DFT results

crystal	space group	system	method	remark	result	expt.
orthorhombic Ge2NF	Aem2	-	PBE0@PBE	-	calculated smallest direct gap 2.286 eV	-
rhombohedral Lu2InGaO6 (lutetium indium gallium oxide)	R3	-	r2SCAN	-	average electron effective mass 0.32 m₀	-
CeLaSb2Te2	P4mm	-	PBEsol	-	magnetization M 0.10 μ_B/atom	-
MoSi2-type AlAu2	I4/mmm	-	PET-OMat-S (machine-learned potential)	-	ΔHf -0.32 eV/atom	AlAu2 (γ): formation enthalpy = -104.7 kJ/mol
Cd8SSeTe6	Pmm2	-0.5% biaxial strain in the (100) plane	Stillinger-Weber (force field)	-	total energy per atom referenced to zero strain 0.430 meV/atom; mean in-plane normal stress in the tension-positive convention -0.418 GPa	-
cubic SbAl3N4	P-43m	-	LAK	-	atomic volume 12.5 Å^3/atom	-
tetragonal Sr-Mg-Pb compound SrMg2Pb	P4/mmm	-	LAK	-	atomic volume 31.4 Å^3/atom	-
wurtzite CdS	P63mc	-2.4% uniaxial strain along [11-20]	Stillinger-Weber (force field)	-	atomic volume 24.5 Å^3/atom	unstrained CdS (P63mc): volume = 25.12 Å³/atom (diffraction)
trigonal Sn3SSe5	P3m1	uniaxial [0001] strain of -1.5%	HSEsol	-	calculated smallest direct gap 1.379 eV	unstrained Sn3SSe5 (alloy, P-3m1): optical gap = 1.41 eV (300 K, piezoreflectance)
rhombohedral Li2NbOsN6 (lithium niobium osmium nitride)	R-3	-	PBE	doubtful: it includes the strain energy of another functional's geometry	ΔHf 0.34 eV/atom	-
tetragonal Ca6N2PSb	P4/mmm	-	PET-OMat-S (machine-learned potential)	-	atomic volume 22.1 Å^3/atom	-
monoclinic Ti3SeS2	Cm	uniaxial [100] strain of +1.6%	GFN1-xTB (tight binding)	-	density of electronic states g(E) within roughly 0.2 eV on either side of the Fermi level 2.040 states/eV per atom	-